Simulation summary

With DFT (PBE), we obtain for a (110) slab of AlCu2Ti (#99) (6.2-Å-thick slab) an average nearest-neighbor distance ⟨dNN⟩ of 2.503 angstrom, a film thickness (nucleus to nucleus) of 4.371 angstrom and a closest atom–atom distance of 2.430 angstrom. With DFT (PBEsol), we obtain for a neutral Sn vacancy (site 5 of 11) in Os3Sn15O14 (Cm) (32-atom cell) (remark: doubtful) a net μ_spin per cell of 0.464 Bohr magnetons and a largest on-site spin moment of 0.072 Bohr magnetons. Calculations on FNbO7Sb2 (#65) with DFT-LDA (remark: doubtful: the cell and its end members may not have kept one structure) yield a formation energy referenced to the Cmmm phases of Sb3O7F and Nb3O7F of 66.40 meV per atom. In the lab, ScNbO4 (P2/c) shows an optical gap of 4.8 eV (from a fit with excitons, not a Tauc plot, at room temperature, by diffuse reflectance, on a powder). With hybrid DFT (HSE06), we obtain for ScNbO4 (C2/c) a calculated bandgap of 4.88 eV. Calculations on a (100) film of SnSi (about 11 Å thick, with Ge for the outermost Si) with DFT (PBE) yield an average nearest-neighbor distance ⟨dNN⟩ of 2.774 angstrom, a vertical distance between the top and bottom atoms of 8.535 angstrom and a substituent–host NN distance in the slab of 2.820 angstrom. With DFT (PBE), we obtain for a (111) slab of L12 AuCu3 (#221) (8.6-Å-thick slab) a mean density of states in a window of roughly ±0.2 eV centred on EF of 0.300 states/eV per atom. In the lab, bulk NbC (NaCl type, Fm-3m) shows a band gap of 0 eV (a metal, no gap). With DFT (r2SCAN), we obtain for the (10-10) surface of NbC (P63/mmc) (8.1 Å film) a calculated bandgap of 0.00 eV. With WC, we obtain for ordered Mg0.5Zn0.5Se0.25Te0.75 (#25) a conduction-band effective mass of 0.13 m_e. With DFT (PBE), we obtain for the (11-20) surface of 2H-BaMnO3 (P63/mmc) (5.8 Å film) (remark: not the ground state) a largest on-site spin moment of 2.370 Bohr magnetons. As measured, bulk LaCl3 (P63/m) has a band gap of 7.0 eV. Calculations on a (0001) slab of hexagonal lanthanum chloride (#176) (10.8-Å-thick slab) with DFT (PBEsol) yield a calculated bandgap of 3.93 eV. Calculations on tin substituting for gallium in AlGaNP (#25) (on 1 of 8 sublattice sites) with DFT (PBE) yield a substitution energy of 1.21 eV. Calculations on a (110) slab of vacancy-ordered double perovskite cesium hexachloroplumbate(IV) (#225) (3.8-Å-thick slab) with DFT (PBE) yield an average nearest-neighbor distance ⟨dNN⟩ of 2.794 angstrom, a film thickness (nucleus to nucleus) of 3.601 angstrom and a closest atom–atom distance of 2.589 angstrom. Calculations on Co substituting for Ni (site 2 of 3) in Ni3PtSi4 (Pm) (1 in 12) with optB88-vdW (remark: doubtful: it includes the strain energy of another functional's geometry) yield a substitution energy of -0.28 eV. With DFT (PBE), we obtain for a (010) slab of AlAsGa2P2 (#8) (3.9-Å-thick slab) (remark: doubtful: it includes the strain energy of another functional's geometry) a surface energy γ of 0.58 J m-2. With DFT (PBEsol), we obtain for a (100) slab of gallium antimonide (GaSb) (#119) (8.2-Å-thick slab) a surface energy γ of 0.52 J m-2. Calculations on a (11-20) slab of HgTe3Zn2 (#156) (4.4-Å-thick slab) with HSE06@PBE yield an ionization energy of 5.70 eV.